First-principles data

monoclinic O8Ti3V (Cm, monoclinic), +1% biaxial strain in the (001) plane by HSE06 → largest spin moment on one atom 0.764 μB
K3NaS2O8 (P-3m1), at 5 GPa by PBE0@PBE → theoretical band gap 8.93 eV
monoclinic CrMo2Zr (P2/m, monoclinic) by SevenNet-0 (machine-learned potential) (remark: doubtful: it relaxed to a cell whose proportions differ from the given one's by over 8%) → lowest optical phonon at the zone centre (negative if imaginary) 92.65 cm⁻¹
monoclinic C4Si3Ti (Pm, monoclinic), at 3 GPa by PBE → theoretical band gap 0.00 eV
hexagonal Al6N5P (P-6m2, hexagonal) by PBE+D3 → hole mass (harmonic mean over directions) 1.602 m_e
tetragonal NiPd2PtSi2 (P-4m2, tetragonal), +0.75% biaxial strain in the (100) plane by PBE → density of states within about 0.2 eV of the Fermi level 0.526 states/eV per atom
monoclinic In3SSeTe (Cm, monoclinic), at 1.5 GPa by TPSS → theoretical band gap 0.52 eV
rhombohedral Sb8Te9 (R-3m, rhombohedral), -2% uniaxial strain along [11-20] by PBE+D3(BJ) → volume 31.1 Å³ per atom [expt.: unstrained Sb8Te9 (R-3m): volume = 31.85 Å³/atom (293 K, diffraction)]
orthorhombic AgCuNiSn (Pmm2, orthorhombic), -3% uniaxial strain along [001] by PET-OMat-S (machine-learned potential) → volume 15.3 Å³ per atom
Au2BiAsO8 (C2), +3% uniaxial strain along [100] by PW91 → theoretical smallest direct gap 1.103 eV
trigonal SiSn7 (P3m1, trigonal) by AM05 → volume 33.1 Å³ per atom
tetragonal Al2FeLa3O9 (P4/mmm, tetragonal) by PBE → density of states within about 0.4 eV of the Fermi level 0.193 states/eV per atom, spin polarisation near the Fermi level -56.85 %, largest spin moment on one atom 1.984 μB
monoclinic Fe2Ni8PdPt (Pm, monoclinic), -4.5% uniaxial strain along [001] by PBE → longest distance from Pt to its first shell of neighbours 2.705 Å, mean transverse strain 1.789 %
trigonal Ga2NP (P3m1, trigonal), -1.5% biaxial strain in the (0001) plane by PBEsol → density of states within about 0.2 eV of the Fermi level 0.087 states/eV per atom, energy relative to the unstrained cell 5.325 meV/atom, mean in-plane stress, positive in tension -3.681 GPa
24R-silicon carbide, +1.2% biaxial strain in the (0001) plane by MACE-MPA-0 (machine-learned potential) → volume 10.8 Å³ per atom [expt.: unstrained SiC (24-layer polytype, R3m): volume = 10.37 Å³/atom (diffraction)]
cubic perovskite calcium titanate, at 6 GPa by rigid-ion Morse (force field) → volume 11.0 Å³ per atom [expt.: CaTiO3 (Pnma) at ambient pressure: volume = 11.18 Å³/atom (diffraction)]